Simulation summary

PtNi2CuRu4 (P4mm) / DFT (PBEsol) / computed energy gap: 0.0 eV
WMoS4 (Pmma) / DSH / computed energy gap: 1.6 eV [observed: WMoS4 (alloy, P63/mmc): band gap 1.4 eV (photoluminescence at ambient conditions)]
C6H8Al2O4 (P-1), -1% uniaxial strain along [001] / HSE06+D3(BJ) / computed energy gap: 3.8 eV
Mn2RuGa3 (P4/mmm) / DFT (PBEsol) (remark: doubtful: it relaxed to a cell whose proportions differ from the given one's by over 8%) / computed energy gap: 0.0 eV
KTaSe2 (P63/mmc) / GW (G₀W₀@PBEsol) / computed energy gap: 1.0 eV
Nb2SnS6 (C2/m) / rVV10 / computed energy gap: 0.0 eV
FeSi (Pm-3m), -1% uniaxial strain along [001] / HSE06 hybrid DFT / computed energy gap: 0.0 eV [observed: unstrained FeSi (P213): band gap 0.06 eV (electrical transport)]
Ag2Li2TiS4 (Cm) / DFT-LDA / computed energy gap: 1.5 eV
Hf2Ni2AlAs (I-42d), -1% uniaxial strain along [001] / GW (G₀W₀@HSE06) / computed energy gap: 1.1 eV
Cu3SbSe4 (I-42m) / HSE06 hybrid DFT / computed energy gap: 0.0 eV [observed: band gap 0.3 eV (polycrystal, Goldsmid-Sharp thermal gap from the measured Seebeck maximum)]
In2GaAlN4 (Imm2) / GLLB-SC / computed energy gap: 1.2 eV
PtCu5 (P4/mmm) / HSE06 hybrid DFT / computed energy gap: 0.0 eV
In4AlGa5As8Bi2 (C2) / B3LYP (remark: doubtful: the k-mesh, or the interpolation on it, may be too coarse) / computed energy gap: 0.2 eV
Pb2Ca2SbBiSe (I4mm) / HSE12 / computed energy gap: 0.9 eV
Hg7S5SeTe (R3m) / HSE06 hybrid DFT / computed energy gap: 0.0 eV
Ba2Lu2O5 (P4/mmm) / mBJ / computed energy gap: 3.9 eV
Ag2CuAu9 (C2/m) / optB86b-vdW / computed energy gap: 0.0 eV
CaSrZr2O6 (I-42m), at 4 GPa / GW (G₀W₀@HSE06) / computed energy gap: 6.1 eV
V2O5 (P-1) / HSE06+D3(BJ) / computed energy gap: 3.6 eV [observed: V2O5 (layered bulk V2O5, Pmmn): optical gap 2.35 eV (optical measurement from earlier literature)]
Y3FeIn (Pm-3m) / r2SCAN meta-GGA / computed energy gap: 0.0 eV
La3RuSn (Pm-3m) / r2SCAN meta-GGA / computed energy gap: 0.0 eV
AgSc2AlO5 (P3m1) / HSE06 hybrid DFT / computed energy gap: 1.5 eV
Pb4SnSe3Te2 (R-3m) / HSE06 hybrid DFT / computed energy gap: 0.7 eV
hexagonal La2O2S, -3% uniaxial strain along [1-100] / DFT (PBEsol) / computed energy gap: 2.9 eV
Pd2CuSn (P4/mmm) / HSEsol / computed energy gap: 0.0 eV
La2Cu6In (P-3m1), on the lattice of La2Cu6Al / MS-PBEl / computed energy gap: 0.0 eV
Ta2V4FeIr (Pm) / HSE06 hybrid DFT / computed energy gap: 0.0 eV
HgCl2 (Fm-3m) / rVV10 / computed energy gap: 0.0 eV [observed: HgCl2 (Pnma): band gap 4.4 eV]
Pt2Cu3 (R-3m), on the lattice of Co2Cu3 / rVV10 / computed energy gap: 0.0 eV
GeAsSe (Pnna), +4.5% uniaxial strain along [100], other dimensions held / HSE06+D3(BJ) / computed energy gap: 2.1 eV
Hf2ZrSiSe8 (P-42m) / HSE06 hybrid DFT / computed energy gap: 1.0 eV
Hf2Ti2IrCu (P4/mmm), -1.2% biaxial strain in the (001) plane / r2SCAN+SOC / computed energy gap: 0.0 eV